Crystal, Space group, System, observed, Functional, Remark, Result
Sr2Si3O8, P21/c, (001) surface, -, r2SCAN, -, surface energy 0.87 J/m2
cubic barium aluminum tantalate, "Fm3̄m, #225", -, -, HSE06, -, formation energy -3.11 eV/atom
NaY2F7, R-3m, -, -, r2SCAN, -, magnetic moment 0.00 μB/atom
triclinic CaFe₄(AsO₄)₂(SO₄)₄, "P1, #1", -, -, r2SCAN+rVV10, -, density 3.44 g/cm³; energy above competing phases 35 meV/atom; cohesive energy 4.76 eV/atom
orthorhombic indium oxide hydroxide(010) surface, "Pmn2₁, #31", -, -, r2SCAN+rVV10, about 1.2 eV more on a face of like energy, semilocal ionisation energy 5.56 eV; semilocal electron affinity 2.89 eV
Heusler Co₂TaAl(111) surface, -, -, -, r2SCAN, -, work function 4.54 eV
triclinic GaSe₂(010) surface, "P1̄, #2", -, -, r2SCAN, "on (010), nearest to Ga and Se", barrier to splitting gaseous H2 in r2SCAN 1.07 eV; energy of H2's fragments side by side in r2SCAN 0.94 eV; transition-state energy for splitting H2 in r2SCAN 1.07 eV
monoclinic Na₄PbMgIn₂Se₂S₆, "P2/m, #10", -, -, r2SCAN, -, density 4.30 g/cm³; energy above competing phases 53 meV/atom; cohesive energy 3.32 eV/atom
RuGe, Pm-3m, (100) surface, -, r2SCAN, -, work function 4.60 eV
HfZrC2, I41/amd, -, -, r2SCAN, -, shear modulus 183 GPa; Young's modulus 437 GPa
monoclinic Rb₃Mo₂O₈, "C2/m, #12", -, -, r2SCAN+U, -, bulk modulus 25 GPa
trigonal Ca₃Fe₃SbSi₂O₁₄, "P321, #150", -, -, r2SCAN+U, the magnetic order is undecided, largest atomic moment 3.84 μB; magnetisation 0.20 T; lead of parallel spins over the best other order -18 meV per magnetic atom
monoclinic neodymium(III) iodate, "P2₁/c, #14", -, -, r2SCAN, -, volume 15.5 Å³/atom
cubic Y₄C₃(100) surface, "I4̄3d, #220", -, -, r2SCAN+rVV10, -, semilocal ionisation energy 3.28 eV; semilocal electron affinity 2.56 eV
tetragonal Ta₂MoSi, "P4₂/n, #86", dilute limit of Cu doping, -, r2SCAN, -, heat of solution of Cu 0.63 eV; heat of solution of Cu at saturation 0.63 eV; change of volume by one atom of Cu -6.5 Å³; excess of the heat at saturation over that from the element 0.00 eV
CuBS2, Pca21, -, "CuBS2 (I-42d): band gap 3.61 eV (powder, UV-Vis diffuse reflectance)", HSE06, -, calculated band gap 3.09 eV
orthorhombic KCo₄Ga₆, "Cmmm, #65", -, -, r2SCAN, -, formation energy -0.05 eV/atom
tetragonal Zr₅Al₁₃Ge₂, "I4̄, #82", -, -, r2SCAN, -, volume 17.2 Å³/atom
PbMg38O39, I4/m, -, -, HSE06, -, calculated band gap with spin-orbit coupling 4.14 eV
trigonal Ti₂BN, "P3̄m1, #164", -, -, r2SCAN, -, density 4.88 g/cm³; energy above competing phases 80 meV/atom; cohesive energy 6.47 eV/atom; states at Fermi level 0.45 per eV per atom
triclinic Zn₅Al₄S₁₁, "P1, #1", -, -, r2SCAN, -, magnetic moment 0.00 μB/atom
trigonal Hf₂(CN₂)N₂(101̄1) surface, "P3̄m1, #164", -, -, r2SCAN, "on (10−11), next to Hf and N", barrier to splitting gaseous H2 in r2SCAN 0.43 eV; barrier to splitting adsorbed H2 in r2SCAN 0.56 eV; transition-state energy for splitting H2 in r2SCAN 0.43 eV
hexagonal Fe₂GaSb, "P6̄m2, #187", -, -, r2SCAN, -, volume 17.3 Å³/atom
Ni6RuZn, Fm-3m, -, -, r2SCAN, -, magnetic moment 0.66 μB/atom